DFT results

Calculations on Rh5Pt in P4/mmm with hybrid DFT (HSE06) yield a density of states within about 0.2 eV of the Fermi energy of 0.920 states/eV per atom.
Calculations on Sr4H5F3 in P-43m with DFT-LDA yield a harmonic average of the effective mass of holes over crystal directions of 0.870 m₀, a Hill shear modulus of 32.08 GPa, a polycrystalline Young's modulus (Hill) of 80.83 GPa, a maximum zone-centre phonon frequency ω_max of the modelled cell of 978.6 1/cm, an energy of mixing ΔE_mix (reference states: SrF2 and SrH2, both in space group Fm-3m) of 0.391 meV/atom and a ν_H of 0.260.
Calculations on CaFe2SiP in I4mm with vdW-DF-cx yield a density of states within about 0.2 eV of the Fermi energy of 0.858 states/eV per atom.
Calculations on Heusler ZrPd2Al with PET-OMat-S (machine-learned potential) (remark: without LO-TO splitting) yield a highest phonon wavenumber at q = 0 (without LO–TO splitting) of 228 1/cm.
Calculations on ordered In0.4Al0.6N in R3m (under 5 GPa) with GW (G₀W₀@HSE06) yield a calculated band-gap energy of 2.58 eV.
Calculations on ordered Mg0.5Zn0.5Te in P-4m2 with r2SCAN+D4 yield a lowest optical-branch frequency at the BZ center (negative for an imaginary mode) of 44.24 1/cm, a one-third of the trace of the high-frequency dielectric tensor of 6.235, a zero-frequency electronic refractive index (directional average) of 2.497 and a refractive index difference n_e − n_o of -0.048.
Calculations on Mg2PN3 in Cmc21 (+2% equibiaxial strain in (100), other strain components zero) with DFT (PBEsol) yield a calculated minimum vertical band gap of 4.170 eV.
Calculations on Hf2WN3 in Immm with HSE03+SOC yield a calculated band-gap energy of 0.00 eV.
With DFT-LDA, we obtain for B2CTe in I-42d a V/N of 11.0 A^3/atom.
With SevenNet-l3i5 (machine-learned potential), we obtain for MgCaZn3O5 in Imm2 a K_0 of 111 GPa.
With DFT-LDA, we obtain for Re3Ga in Fm-3m a V/N of 14.2 A^3/atom.
With DFT (PBEsol), we obtain for InGa6Sb7 in I-4m2 an elastic modulus C44 of 35.28 GPa, a ν_H of 0.261, an empirically estimated Vickers hardness of 4.259 GPa, a speed of sound (longitudinal, polycrystalline) of 3.950 km s⁻¹, a speed of sound (shear waves, polycrystal) of 2.246 km s⁻¹ and a θ_D from the mean sound velocity of 240.9 K.
Calculations on ScGa3Al2 in P-3m1 (constrained to the YGa3Al2 lattice) with DFT (r2SCAN) yield a density of states within about 0.2 eV of the Fermi energy of 0.211 states/eV per atom, a Drude plasma frequency for light polarized along c of 3.508 eV and an ab-plane ρ × λ of 19.71 10⁻¹⁶ Ω m².
In the lab, CoSi2 (Fm-3m) shows a volume of 12.87 Å³/atom (diffraction). With HSE03, we obtain for CaF2-type cobalt disilicide a V/N of 12.4 A^3/atom.
With DFT (PBEsol), we obtain for KScTe2 in R-3m an elastic modulus C13 of 20.30 GPa, an elastic modulus C33 of 55.42 GPa, an elastic modulus C44 of 21.64 GPa, a ν_H of 0.249, a speed of sound (longitudinal, polycrystalline) of 3.636 km s⁻¹ and a speed of sound (shear waves, polycrystal) of 2.101 km s⁻¹.
With DFT (r2SCAN), we obtain for Cd2Sn2AsSb3 in C2 a shortest bond length from Sn to its first coordination sphere of 2.655 Å and a longest Sn–X distance (X = first-shell neighbor) of 2.840 Å.
With r2SCAN+D3(BJ), we obtain for SbSeCl in C2/m (under biaxial strain of +2% in the (100) plane) a lowest optical-branch frequency at the BZ center (negative for an imaginary mode) of -40.64 1/cm.
With r2SCAN+D3(BJ), we obtain for MgLuAlO4 in Imma a calculated band-gap energy of 3.73 eV.
Calculations on Ge2SSe2Te in P3m1 with hybrid DFT (HSE06) (remark: doubtful: it includes the strain energy of another functional's geometry) yield a formation energy of -0.04 eV per atom.
Calculations on Zr4CSb2P in P-3m1 with hybrid DFT (HSE06) yield a calculated band-gap energy of 0.00 eV.
Experiment gives Rb2SnCl6 (Fm-3m) a = 10.02 Å (single crystal, 105 K, single-crystal X-ray diffraction). With DFT (r2SCAN), we obtain for vacancy-ordered double perovskite rubidium hexachlorostannate an a of 10.15 Å, a mass per unit volume of 3.186 g/cm3 and a ⟨d_NN⟩ of 2.701 Å.
Calculations on Rb2TeO3 (rubidium tellurite) in P321 with r2SCAN+D3(BJ) (remark: without LO-TO splitting) yield a highest phonon wavenumber at q = 0 (without LO–TO splitting) of 773 1/cm.
With DFT (r2SCAN), we obtain for InGa5P3Sb3 in P3m1 (-3% biaxial strain in the (11-20) plane) (remark: without LO-TO splitting) a highest phonon wavenumber at q = 0 (without LO–TO splitting) of 378 1/cm.
Calculations on GeS2 (germanium(IV) sulfide) in P41212 with DFT (r2SCAN) yield a static dielectric constant κ of 9.0.
Calculations on Ni4Mg3In5 in P-43m with DFT-LDA yield a density of states within about 0.4 eV of the Fermi energy of 0.504 states/eV per atom.
Calculations on Bi4Te4SeS in P2/m with DFT-LDA yield a formation energy of -0.28 eV per atom.
Calculations on hcp indium in P63/mmc with HISS yield a lowest optical-branch frequency at the BZ center (negative for an imaginary mode) of 32.22 1/cm.
Calculations on BeZn4S4Te in R3m with DFT (r2SCAN) yield a V/N of 20.2 A^3/atom.
Experimentally, unstrained YTaO4 (phase not stated) has an optical gap of 5.2 eV (luminescence excitation spectrum). Calculations on YTaO4 in Cmc21 (on the lattice of LaTaO4) with hybrid DFT (HSE06) yield a calculated band-gap energy of 5.05 eV.
With DFT (r2SCAN), we obtain for pseudobrookite-type aluminium titanate (+2.4% axial strain in the [010] direction) (remark: without LO-TO splitting) a highest phonon wavenumber at q = 0 (without LO–TO splitting) of 871 1/cm.
Calculations on KBC in P63/mmc with DFT (r2SCAN) yield a V/N of 11.6 A^3/atom.
As measured, unstrained BaZrO3 (cubic perovskite, Pm-3m) has a band gap of 5.3 eV. Calculations on cubic perovskite BZO (+1% axial strain in the [001] direction) with rSCAN yield a calculated band-gap energy of 3.71 eV.